Simulation summary

PET-OMat-S (machine-learned potential) gives ordered SnS0.2Se0.4Te0.4 (space group No. 166) a shear modulus (Hill average) of 19.40 GPa, a Young's modulus (Hill average) of 50.88 GPa, an elastic constant C11 of 70.94 GPa, an elastic constant C12 of 26.31 GPa, an elastic constant C13 of 38.41 GPa and an elastic constant C33 of 56.74 GPa.
mBEEF gives BaRuP (space group No. 129) a density of states within about 0.2 eV of the Fermi level of 0.568 states/eV per atom.
HSE06 hybrid DFT predicts that Ta5Pt (space group Cmmm) (remark: doubtful: it includes the strain energy of another functional's geometry) has a formation energy of -0.28 eV/atom.
DFT (PBEsol) gives BaSe3 (space group P-421m) (on the lattice of BaTe3) (remark: doubtful) a mean electronic relative permittivity of 7.477 and a long-wavelength refractive index (mean over directions) of 2.734.
SCAN+rVV10 gives YAgSe2 (space group No. 156) a calculated smallest direct gap of 2.085 eV.
DFT (PBEsol) predicts that PbO2 (space group No. 87) (remark: without LO-TO splitting) has a highest zone-center phonon frequency of 604 cm-1. When PbO2 (P42/mnm) is measured, the highest zone-centre phonon is 653 cm⁻¹ (Raman).
PET-MAD-S 1.6 (machine-learned potential) predicts that NaAgYInI6 (space group No. 146) (under biaxial strain of -2% in the (0001) plane) (remark: without LO-TO splitting) has a highest zone-center phonon frequency of 166 cm-1.
MACE-MPA-0 (machine-learned potential) predicts that Zr4IrCu (space group Cmmm) has a volume of 19.5 Å³/atom.